Formula, Symmetry, System, experiment, Theory, Remark, Mean atomic volume [Å³/atom]
face-centered cubic metallic lithium, -, -, volume = 21.35 Å³/atom (diffraction), WC, -, 20.6
MoNi3, P63/mmc, -, MoNi3 (Pmmn): volume = 11.90 Å³/atom (diffraction), optB88-vdW, -, 12.0
Pd2Ni, I4/mmm, spins alternating (110) planes, -, PBEsol, -, 13.3
HfPdPtAl, F-43m, -, -, MS-PBEl, -, 16.2
Cu4Al2InBS8, C2, biaxially strained by +1% in the (001) plane, -, r2SCAN, -, 18.1
Hf2Zr3N4, P-3m1, pressurized to 3 GPa, -, MACE-MPA-0 (machine-learned potential), -, 13.1
WMnAs, P4/nmm, -, -, PBEsol, not the ground state, 15.2
CaTiGe2O7, C2, -, -, SevenNet-0 (machine-learned potential), -, 12.8
2H-silver aluminum oxide, -, -, volume = 11.09 Å³/atom (diffraction), MS0, -, 11.0
Ti5W4Al, P4/mmm, -, -, HSE12, -, 16.0
ZrNi2Si2, I4/mmm, -, volume = 13.61 Å³/atom (diffraction), HSE12, -, 13.4
La2GaAl2Sn, P-6m2, P-6m2 atomic arrangement with 62% mixed pairs, -, PBEsol, -, 24.8
NiPtOCl2, C2/c, -, -, r2SCAN, -, 18.4
ZnHgAs2P2, P1, C2 atomic arrangement with 67% mixed pairs, -, PBEsol, -, 21.4
AgInAl2O4, P-6m2, -, -, N12, -, 11.2
rubidium uranate (Rb2UO4), Cmmm, -, -, PBEsol, -, 23.3
InGa3P4, P3m1, -3% biaxial strain in the (10-10) plane, -, rev-vdW-DF2, -, 21.0
Mg3Y4Sn, R-3m, -, -, r2SCAN, -, 26.9
boron phosphide (BP), P63/mmc, biaxially strained by +1.5% in the (0001) plane, unstrained BP (F-43m): volume = 11.77 Å³/atom (diffraction), r²SCAN+rVV10, -, 18.0
In6PAs2Sb3, Cm, -, -, N12, -, 30.8
Al5Sc3, Cmmm, -, -, PET-OMAD-S (machine-learned potential), -, 18.0
Cs2InSb, P21/m, -0.5% uniaxial strain parallel to [010], -, HSE06, -, 49.9
RhNi2Pt2, C2/m, -, -, PBEsol, -, 13.0
InCuGa2Te4, I-42m, -, -, PET-OMat-S (machine-learned potential), -, 33.1